Calculated properties

monoclinic Fe3MnTe4 (Cm, #8) by r2SCAN => mean electron effective mass 2.60 electron masses
tetragonal CeCrO6Zr (P42nm, #102) by r2SCAN+U => mean electron effective mass 6.90 electron masses
Ca2GeSiN4 (I-4) by r2SCAN => mean electron effective mass 0.39 electron masses
monoclinic Cl6CrTlY (C2, #5) by r2SCAN+U+rVV10 => mean electron effective mass 7.90 electron masses
wurtzite InP by r2SCAN+rVV10 => mean electron effective mass 0.09 electron masses [measured: InP (P63mc): electron mass 0.078 m_e (nanostructure, along c, magneto-photoluminescence up to 29 T)]
orthorhombic As2Ca2Mg (Cmc21, #36) by r2SCAN+rVV10 => mean electron effective mass 0.38 electron masses
orthorhombic HfSe4Sr2 (Pbam, #55) by r2SCAN+rVV10 => mean electron effective mass 0.58 electron masses
LiHoSe2 (R-3m) by r2SCAN => mean electron effective mass 0.44 electron masses
orthorhombic AuBaGdTe3 (Cmcm, #63) by r2SCAN+rVV10 => mean electron effective mass 0.68 electron masses
orthorhombic Ba3P4W (Pbca, #61) by r2SCAN+rVV10 => mean electron effective mass 1.80 electron masses
tetragonal O5SiSr3 (I4/mcm, #140) by r2SCAN => mean electron effective mass 0.47 electron masses
K3SnTe3 (P21/c) by r2SCAN+rVV10 => mean electron effective mass 1.10 electron masses